Computed values

HSE06 predicts that Cu10W8O29 (C2/m) has a calculated band gap of 1.05 eV. r2SCAN+U+rVV10 predicts that HoCoFeCl7 (C2) has a ΔEf of -1.71 eV per atom. As measured, TiO (α) has a formation enthalpy of -519 kJ/mol (298 K). r2SCAN+U gives epsilon-titanium monoxide (treated as non-magnetic) a ΔEf of -2.60 eV per atom. r²SCAN predicts that Sn2Ge (P-3) has a volumetric mass density of 5.53 g cm⁻³, a ΔE vs. competing phases of 41 meV atom⁻¹, a cohesion energy of 3.43 eV per atom and a N(EF) of 0.16 per eV per atom. In the lab, Bi2O3 (P-421c) shows a volume of 16.91 Å³/atom (diffraction). r²SCAN gives bismuth(III) oxide (Pnma) (treated as non-magnetic) a mean atomic volume of 18.4 Å³/atom. r²SCAN gives MnCo4Al3 (Im-3m) a mean atomic volume of 11.3 Å³/atom. r²SCAN predicts that tetragonal dichromium boride(001) surface (treated as non-magnetic) has a surface energy σ of 3.85 J m⁻². r2SCAN+DMFT at 600 K with a fixed double counting, paramagnetic gives V3PdSb4 (Cmcm) (double counting: fixed, bands: r2scan, kelvin: 600) a band gap of the paramagnetic state from DMFT of 0.0 eV, a largest long-time local moment (z component, paramagnetic DMFT) of 1.39 μ_B and a max. local √⟨m_z²⟩ (DMFT) of 2.29 μ_B.